Simulation summary

LDA run on ScSb2Se2S2Br (space group C2/m), +2% uniaxial strain along [010] finished: volume per atom = 23.3 Å³/atom
r2SCAN run on Pb2TiNbO6 (space group P4/mmm), +2% biaxial strain in the (001) plane finished: volume per atom = 13.1 Å³/atom
r2SCAN run on TiPdAs (space group P-62m) finished: volume per atom = 15.7 Å³/atom
r2SCANh run on ordered Rb0.5Na0.5ZnP (space group P-3m1, no. 164) finished: volume per atom = 22.8 Å³/atom
r2SCAN run on CsLaIn2I6 (space group R3, no. 146), -0.8% biaxial strain in the (0001) plane finished: volume per atom = 51.4 Å³/atom
PET-OMAD-S (machine-learned potential) run on BSi2P (space group I-42d, no. 122), at 8 GPa finished: volume per atom = 14.2 Å³/atom
AM05 run on SrFI (space group P4/nmm) finished: volume per atom = 28.3 Å³/atom
rSCAN run on GaAl2P2As (space group I-4m2), +3% uniaxial strain along [110] finished: volume per atom = 21.5 Å³/atom
PBEsol run on ordered Hf0.5Zr0.5Ag (space group P4mm, no. 99) finished: volume per atom = 19.1 Å³/atom
r2SCAN run on YNaS2 (space group P2/m, no. 10) finished: volume per atom = 24.0 Å³/atom [measured: YNaS2 (R-3m): volume = 22.49 Å³/atom (302 K, diffraction)]
HSE06 run on ScSb (space group P63/mmc, no. 194), at 2 GPa finished: volume per atom = 25.1 Å³/atom [measured: ScSb (Fm-3m) at ambient pressure: volume = 25.14 Å³/atom (diffraction)]
PBEsol run on Li2Mg2TlGaO6 (space group C2, no. 5) finished: volume per atom = 9.9 Å³/atom
AM05+U run on MgZn5O6 (space group P-3m1), at 12 GPa finished: volume per atom = 8.7 Å³/atom
r2SCAN run on CuAl (space group Amm2, no. 38) finished: volume per atom = 14.6 Å³/atom [measured: CuAl (C2/m): volume = 14.03 Å³/atom (diffraction)]
LDA run on CSi3 (space group R3m) finished: volume per atom = 14.2 Å³/atom
HSE06+D3(BJ) run on Zr3SSe5 (space group P3m1, no. 156), at 4 GPa finished: volume per atom = 21.7 Å³/atom